Computed values

## Pb$_{2}$GeClF$_{5}$ in Cm
HSE06+D3 results
volume: 16.8 Å³/atom

## B2 CoGa in Pm-3m
r2SCAN meta-GGA results
density: 9.17 g/cm³
energy above competing phases: -13 meV/atom
cohesive energy: 3.97 eV/atom
states at Fermi level: 0.31 per eV per atom

## Tl$_{3}$AsS$_{4}$ in I$\bar{4}$3m
HSE06 hybrid DFT results
calculated least direct gap: 2.10 eV
experiment: Tl3AsS4 (Pnma): band gap = 1.8 eV

## cristobalite-type PON in I2$_{1}$2$_{1}$2$_{1}$
r2SCAN meta-GGA results
hole self-trapping energy: 0.47 eV
depth of the self-trapped hole's level: 1.44 eV

## LiY$_{2}$Os in Fm$\bar{3}$m, (110) facet
r²SCAN+rVV10 results
surface energy: 1.50 J/m2

## Ag2SbTeO7 in Imma
r2SCAN meta-GGA results
density: 6.96 g/cm³
energy above competing phases: 45 meV/atom
cohesive energy: 3.64 eV/atom
states at Fermi level: 0.14 per eV per atom

## rhombohedral YOF in R$\bar{3}$m
HSE06 hybrid DFT results
calculated band gap: 6.64 eV
experiment: band gap = 7.2 eV (powder)

## CuCr$_{2}$O$_{7}$ in P$\bar{1}$
r²SCAN+U results
density: 3.01 g/cm³
energy above competing phases: 11 meV/atom

## CaPt3O4 in Pm-3n
r²SCAN+rVV10 results
density: 11.83 g/cm³
energy above competing phases: 29 meV/atom
cohesive energy: 5.27 eV/atom
states at Fermi level: 0.12 per eV per atom

## Mg3ZnO4 in Pm-3m
an optimally tuned hybrid (PBE-based) results
tuned share of exact exchange at short range: 34.5 %
spread of the Wannier function that it's tuned on: 0.90 Å²

## RbThAu$_{4}$ in P6/mmm
the learned potential PET-MAD, at its own relaxed structure and not DFT's results
volume in a learned potential, at its own relaxed structure: 27.76 Å³ per atom
formation energy in a learned potential, at its own relaxed structures: -0.578 eV per atom
energy above rivals in a learned potential, at its own relaxed structures: 8 meV per atom

## Li$_{3}$SrAlS$_{4}$ in I222
DFT (PBE) results
formation energy: -1.43 eV/atom